First-principles data

When KNa2Ni2N2 (space group Cmmm) is calculated with r2SCAN+rVV10, the heat of formation is -0.2 eV/atom.
When Au1 Ca1 Cl3 (space group P2/m, monoclinic) (gap: HSE06, wavelength: 589, thickness: 500) is calculated with r2SCAN+rVV10 with independent particles and HSE06's gap, where absorption reaches 1 per μm (remark: by direct transitions alone, 0.58 eV above the indirect gap), the E(α = 1 μm⁻¹) is 5.32 eV.
We ran r²SCAN on Rh3Bi2S2 (space group C2/m) and found that its theoretical electronic band gap is 0.0 eV.
We ran at 0 K, r2SCAN on F2 Mo1 O3 Rb2 (space group Pm, monoclinic) and found that its largest clamped electro-optic coefficient is 28.52 pm/V, its maximum clamped electro-optic figure of merit n³r is 145.9 pm/V and its maximum clamped n³r/ε (ε along the applied field) is 13.80 pm/V.
We ran HSE06+D3 on Al1 H6 I3 N2 (space group C2/m, monoclinic) and found that its net magnetization is 0.0 Bohr magnetons per atom.
We ran r²SCAN on Ga2 Lu1 Ni1 (space group Cmcm, orthorhombic) and found that its mass per unit volume is 9.54 g/cm^3, its formation energy with respect to competing phases is -43 meV/atom, its crystal binding energy relative to isolated atoms is 4.35 eV/atom and its total density of states (TDOS) at E_F is 0.33 per eV per atom.
We ran PBEsol, from the optical spectrum on C2 O2 Pt3 (space group P-31m, trigonal) (wavelength: 1064, thickness: 10) and found that its conduction-electron plasma energy is 4.76 eV.
We ran r²SCAN on Na1 P1 Pd1 (space group P213, cubic) and found that its mass per unit volume is 4.37 g/cm^3, its crystal binding energy relative to isolated atoms is 3.38 eV/atom and its total density of states (TDOS) at E_F is 0.21 per eV per atom.
As measured, LiAlGe (F-43m) has a volume of 17.81 Å³/atom (293 K, diffraction). We ran PBEsol on LiAlGe (space group P4/nmm) and found that its volume per atom is 18 A^3/atom.
When RbKAsP2 (space group Fmmm) is calculated with r2SCAN+rVV10, the net magnetization is 0.0 Bohr magnetons per atom.
When Li3 Nb1 O4 (space group Pmn21, orthorhombic) is calculated with PBEsol, the heat of formation is -2.4 eV/atom.
We ran r²SCAN on Fe1 Se1 (space group P4/nmm, tetragonal) and found that its maximum on-site magnetic moment is 3.07 Bohr magnetons, its saturation magnetisation μ_0M_s is 0.00 T and its lowest energy among non-FM spin configurations, referenced to FM is -407 meV per magnetic atom.
We ran r2SCAN with independent particles and optB86b-vdW's gap on monoclinic GeAs (space group C2/m) and found that its electronic contribution to the relative permittivity at the independent-particle level is 18.34 and its difference in optical absorption threshold between polarizations is 0.48 eV.
We ran PBEsol on C1 F1 La2 (space group R-3m, rhombohedral) and found that its electrical resistivity of a square nanowire 8 nm wide at 300 K is 44.2 micro-ohm cm.
In experiments on CsGeI3 (R3m), the band gap is 1.63 eV. When cubic CsGeI3 is calculated with HSE06, the theoretical E_g^dir is 0.71 eV.
When Ga1 Nb5 Sn2 (space group I4/mcm, tetragonal) is calculated with r²SCAN, the flat-surface solar absorptance is 43 %, the plasmonic figure of merit −ε′/ε″ at 633 nm is 0.00, the R(633 nm) is 54 %, the reflectivity difference ΔR between polarisations at λ = 633 nm is 2 points and the ratio of the second-largest to the largest principal plasma energy is 0.66.
When Nb1 Si1 Ta2 (space group I-4, tetragonal) is calculated with r²SCAN, the RMS Fermi velocity v_F,rms is 1.82 10⁵ m/s.
We ran r2SCAN+rVV10 on O2 Se1 (space group Pbcm, orthorhombic) and found that its net magnetization is 0.0 Bohr magnetons per atom.
Measurements on As1 Ba2 (I4/mmm) find a volume of 38.07 Å³/atom (diffraction). We ran r²SCAN on As1 Ba2 (space group P-3m1, trigonal) and found that its volume per atom is 54 A^3/atom.
When P2 Sr1 Zr1 (space group R-3m, rhombohedral) is calculated with r2SCAN+rVV10, for the best-conducting or the mean polarisation (remark: above a zero of ε1 at 0.46 eV that is too damped to count), the ħω_p of the lowest plasmon (most conductive polarisation or polarisation average) is 16.00 eV.
When P4 Sr3 W1 (space group I-43m, cubic) is calculated with PBE, the theoretical E_g^dir is 0.10 eV.
When Cu3N (cubic anti-ReO3, Pm-3m) is measured, the highest zone-centre phonon is 629.1 cm⁻¹ (film, FTIR reflectivity and transmissivity). When anti-ReO3 Cu3N is calculated with r²SCAN (remark: without LO-TO splitting), the maximum zone-center phonon frequency (no LO-TO splitting) is 668 cm^-1.
We ran r²SCAN on Br1 Cl2 Ge1 Rb1 (space group Pna21, orthorhombic) (remark: without LO-TO splitting) and found that its maximum zone-center phonon frequency (no LO-TO splitting) is 288 cm^-1.
Experimentally, Ba2YBiO6 (Fm-3m) has a volume of 15.73 Å³/atom (diffraction). We ran PBEsol on Ba2YBiO6 (space group R-3) and found that its volume per atom is 16 A^3/atom.